Sr2CdP2 (strontium cadmium phosphide) (space group Cmc21) was studied in DFT (r2SCAN), where its density equals 4.28 g/cm³, its energy above competing phases equals -71 meV/atom and its cohesive energy equals 3.38 eV/atom.

Within DFT (r2SCAN), As1 Na1 O5 Si1 (space group P1) is found to have a formation energy of -2.1 eV per atom.

Within DFT (r2SCAN), Co3V3O8 (cobalt vanadium oxide) (space group R-3m) (remark: the magnetic order is undecided) is found to have a magnetic moment of 0.3 μB per atom.

Gd2Pd4PtHg intermetallic (space group P4/mmm) was studied in DFT (r2SCAN), where its magnetic moment equals 0.0 μB per atom.

EuOI (europium oxyiodide) (space group P4/nmm) was studied in r²SCAN+rVV10, where its shear modulus equals 20 GPa and its Young's modulus equals 49 GPa.

As measured, CaMn2Bi2 (P-3m1) has an ordered moment of 3.85 μB (trigonal CaAl2Si2-type, for Mn, neutron diffraction). Within DFT (r2SCAN), CaMn2Bi2 intermetallic (space group P-3m1) is found to have a largest atomic moment of 4.34 μB, a magnetisation of 0.00 T and a lead of parallel spins over the best other order of -206 meV per magnetic atom.

Ge1 Mg1 Ra1 Te4 (space group I-4) was studied in HSE06+D3, where its volume equals 35 Å³ per atom.

Within DFT (PBE), TmFe2Si2 (space group I4/mmm) is found to have a formation energy of -0.7 eV per atom.

Within DFT (r2SCAN), Zr2Cd intermetallic (space group I4/mmm) is found to have a bulk modulus of 85 GPa.

MgGa4 intermetallic (space group Cmmm) was studied in DFT (PBE), where its volume equals 19 Å³ per atom.

Ca5Sn3 (space group I4/mcm) (no spin) was studied in DFT (r2SCAN), where its volume equals 31 Å³ per atom.

Within DFT (PBE), C3 Cl5 Gd6 (space group C2/m) is found to have a magnetic moment of 0.0 μB per atom.